Computed values

Crystal	Space group	System	experimental value	Functional	Remark	Result
CdPSe3	R-3, No. 148	-	-	rVV10	-	V/N 25.4 Å^3/atom
ScGaAl2N4	Pmm2, No. 25	+2% biaxial strain in the (001) plane	-	r2SCAN	without LO-TO splitting	top zone-centre optical mode 716 1/cm
SnGe2SeTe2	Cm, No. 8	-	-	PBEsol	-	unit-cell edge length a 7.232 Å; lattice parameter b 4.173 Å; c-axis lattice parameter 10.46 Å; D_calc 6.296 g/cc; mean NN distance 2.841 Å; average distance between Te and its 3 nearest neighbours 2.849 Å
ScInWO6	P-31c, No. 163	-	-	PBEsol	doubtful	mh* (harmonic average over directions) 1.998 m0
NaLuPoTe	R-3m	2 + 2 superlattice	-	PBEsol	-	single-crystal elastic constant C33 43.77 GPa; single-crystal elastic constant C44 18.33 GPa; Hill-averaged Poisson ratio 0.244; polycrystalline longitudinal elastic wave velocity vl 2.818 km/s; polycrystalline shear wave velocity 1.639 km/s; θD from elastic constants 172.6 K
Ca2Au2AsP	P3m1	-	-	PBEsol	-	formation energy from the elements -0.90 eV atom⁻¹
Sc2Co3Ga	R-3m	-	-	LDA	-	formation energy from the elements -0.48 eV atom⁻¹
NaLiTlSb	R3m, No. 160	-	-	HSE06	doubtful: it includes the strain energy of another functional's geometry	formation energy from the elements -0.36 eV atom⁻¹
ScAl5N6	P-4m2, No. 115	-1.6% biaxial strain in the (110) plane	-	r2SCAN	-	lowest optical phonon frequency at Γ (imaginary shown as negative) 124.1 1/cm; Tr(κL)/3 at room temperature 115.9 W m⁻¹ K⁻¹; phonon thermal conductivity κph in the plane normal to c at room temperature 149.0 W m⁻¹ K⁻¹; c-axis lattice thermal conductivity at room temperature 49.61 W m⁻¹ K⁻¹; average lattice thermal conductivity of the isotopically pure crystal at room temperature 116.0 W m⁻¹ K⁻¹
CaInVF6	P312, No. 149	-0.75% uniaxial strain along [0001]	-	r2SCAN	-	V/N 17.6 Å^3/atom
SeO2	P212121, No. 19	-	-	r2SCAN	-	static dielectric constant 9.5
ZrWAg	P4/nmm, No. 129	-	-	r2SCAN	doubtful	phonon-limited basal-plane resistivity at room temperature 21.93 μΩ·cm; 300 K lattice-scattering resistivity along c 31.87 μΩ·cm; electron-phonon coupling strength λ 0.409; electron mean free path at room temperature 6.896 nm
CsMgAgTe2	Cmme, No. 67	-	-	HSE06	-	calculated energy band gap 3.05 eV
NaSnIrH6	P3m1, No. 156	on the lattice of NaPbIrH6	-	DSH+SOC	-	calculated lowest direct bandgap 3.139 eV
fluorite CeO2	-	-4.5% biaxial strain in the (110) plane	unstrained CeO2 (Fm-3m): static permittivity = 23 (microwave dielectric resonator)	r2SCAN	-	static dielectric constant 24.2
CaPd2AsP3	Imm2, No. 44	-	-	PBEsol	-	calculated energy band gap 0.00 eV
beta-Si3N4	P63/m, No. 176	+1% uniaxial strain along [0001]	-	GFN1-xTB (tight binding)	-	strain energy per atom 1.126 meV/atom; tension-positive uniaxial stress 3.169 GPa
IrNiCu	I4mm, No. 107	-	-	HSE06	-	bulk modulus K 216 GPa
PbCdSTe	Cm, No. 8	-	-	PBEsol	-	D_calc 7.598 g/cc; mean NN distance 2.899 Å; unit-cell edge length a 7.274 Å; lattice parameter b 4.199 Å; c-axis lattice parameter 13.93 Å; angle β between the conventional lattice vectors a and c 100.0 °
Li4SrP2	R-3m	-	-	PBEsol	-	V/N 17.3 Å^3/atom
GeSi2	P-3m1, No. 164	-3% biaxial strain in the (0001) plane	-	HSE06	-	calculated energy band gap 0.81 eV
WMo2S5Se	P3m1	-	-	GFN1-xTB (tight binding)	doubtful: it relaxed to a cell whose proportions differ from the given one's by over 8%	lowest optical phonon frequency at Γ (imaginary shown as negative) 19.63 1/cm
ScGa2AlN4	P2/m, No. 10	-	-	r2SCAN	doubtful	mh* (harmonic average over directions) 0.601 m0
Heusler ZrPd2Al	Fm-3m, No. 225	+1% biaxial strain in the (001) plane	-	EAM (force field)	-	lowest optical phonon frequency at Γ (imaginary shown as negative) 122.2 1/cm
corundum V2O3	-	-1% biaxial strain in the (10-10) plane	unstrained V2O3 (R-3c): ordered moment = 1.2 μB (for V)	HSE06	-	largest local spin magnetic moment μ_spin 1.661 Bohr magnetons
Zn3Al2S5Se	R3	-	-	PBEsol	-	θD from elastic constants 333.9 K
Sn7Ge	Cm	at 6 GPa	-	HSE06	-	V/N 30.3 Å^3/atom
HfCu2	P6/mmm	-	-	HSEsol	-	V/N 14.7 Å^3/atom
TaNbAs2P2	P-1, No. 2	-	-	PBEsol	-	G_Hill 103.7 GPa; isotropic Young's modulus in the Voigt–Reuss–Hill (VRH) scheme 253.9 GPa; Γ-point frequency of the computational cell's topmost phonon branch 372.5 1/cm; energy of mixing ΔE_mix (reference states: NbAsP and TaAsP, both in space group C2/m) -0.690 meV/atom; Hill-averaged Poisson ratio 0.225; polycrystalline longitudinal elastic wave velocity vl 6.026 km/s
MgAg2SnSSe3	Cm, No. 8	-	-	r2SCAN+SOC	-	V/N 26.4 Å^3/atom
LuCoSi	P4/nmm, No. 129	-	-	SevenNet-0 (machine-learned potential)	without LO-TO splitting	top zone-centre optical mode 354 1/cm
MgAu2SiSe4	I-42m, No. 121	-	-	vdW-DF-cx	-	V/N 25.5 Å^3/atom